compound, space group, system, functional, remark, V/N [Å³ per atom], experimental value
zirconium trisulfide, P21/m, "(001) biaxial strain, ε = +1%", GFN1-xTB (tight binding), doubtful: it relaxed to a cell whose proportions differ from the given one's by over 8%, 19.1, -
HfZrNbN3, I4mm, +2% biaxial strain in the (110) plane, MACE-MPA-0 (machine-learned potential), -, 12.0, -
La3TiO6, P-62m, -, WC, -, 20.1, -
CdSnO2, P4mm, -, rVV10, -, 17.9, -
cinnabar mercuric telluride, -, -, DFT-PBE, -, 33.7, HgTe (F-43m): volume = 33.70 Å³/atom (diffraction)
RuCoNiAl3, P4mm, -, MACE-MPA-0 (machine-learned potential), -, 12.5, -
GaAlAs2, P3m1, -, SevenNet-l3i5 (machine-learned potential), -, 23.7, -
MnGa, Pm-3m, -, DFT-r2SCAN, doubtful, 14.3, -
Hg2SSe, P-4m2, -, PET-OMAD-S (machine-learned potential), -, 27.0, -
NbW2, I4/mmm, -, revTPSS, -, 16.2, -
NiTlSbO4, R-3, -, PBE+U, -, 17.4, -
TiHfCN, P4/mmm, "(001) biaxial strain, ε = +1%", PET-MAD-S 1.6 (machine-learned potential), -, 11.2, -
InGaAl2N4, P-6m2, under an applied pressure of 8 GPa, DFT-r2SCAN, -, 11.1, -
tetradymite-type Sb2SeTe2, R-3m, under uniaxial strain of +0.75% in the [11-20] direction, SevenNet-0+D3(BJ) (machine-learned potential), -, 29.9, "unstrained Sb2SeTe2 (R-3m): volume = 30.32 Å³/atom (302 K, diffraction)"
Ga2PSb, R3m, under an applied pressure of 2 GPa, CHGNet 0.3.0 (machine-learned potential), -, 23.7, -
Pb2ZrSnSe6, Cm, -, MACE-MPA-0 (machine-learned potential), -, 34.8, -
chalcopyrite zinc tin phosphide, -, under uniaxial strain of -1.5% in the [001] direction, SevenNet-0 (machine-learned potential), -, 23.2, -
ZrHfO4, P-4m2, "(001) biaxial strain, ε = +1%", DFT-PBEsol, -, 11.1, -
WMoSSe3, P3m1, -, rev-vdW-DF2, -, 19.8, -
silicon dioxide, P6222, "(10-10) biaxial strain, ε = +2%", rigid-ion Morse (force field), -, 14.1, unstrained SiO2 (P6222): volume = 13.23 Å³/atom (diffraction)
fluorite-type Al2Cu, -, -, DFT-PBE, -, 16.2, Al2Cu (I4/mcm): volume = 14.96 Å³/atom (diffraction)
carbon dioxide, P43212, -, PBE+D3(BJ), -, 7.7, "CO2 (Pa-3): volume = 14.82 Å³/atom (150 K, diffraction)"
Ba3HfTi2O9, Pmm2, under uniaxial strain of +1.6% in the [010] direction, SevenNet-0 (machine-learned potential), -, 14.1, -
WTiSSe3, P3m1, "(0001) biaxial strain, ε = +3%", PBE+D3(BJ), -, 20.7, -
strontium magnesium fluoride, R-3m, -, PET-MAD-S 1.6 (machine-learned potential), -, 13.0, "SrMgF4 (P21): volume = 13.31 Å³/atom (298 K, diffraction)"
kalsilite (KAlSiO4), P63, -2% biaxial strain in the (0001) plane, PET-OMat-S (machine-learned potential), -, 14.5, unstrained KAlSiO4 (P63): volume = 14.32 Å³/atom (diffraction)
ZrTi3O8, C222, under uniaxial strain of -1% in the [001] direction, GFN1-xTB (tight binding), -, 10.8, -
delta′-niobium mononitride, -, -, DFT-PBEsol, -, 10.4, volume = 10.55 Å³/atom (diffraction)
Zr2WMoS8, Pm, -, PBE+D3(BJ), -, 19.0, -
Sr2TiNbO6, P4/mmm, -, SevenNet-0 (machine-learned potential), -, 13.0, -
KTlTeCl6, P42/mmc, under an applied pressure of 4.5 GPa, DFT (LDA), -, 23.0, -
LiAuO2, C2/c, -, SevenNet-0 (machine-learned potential), -, 13.7, -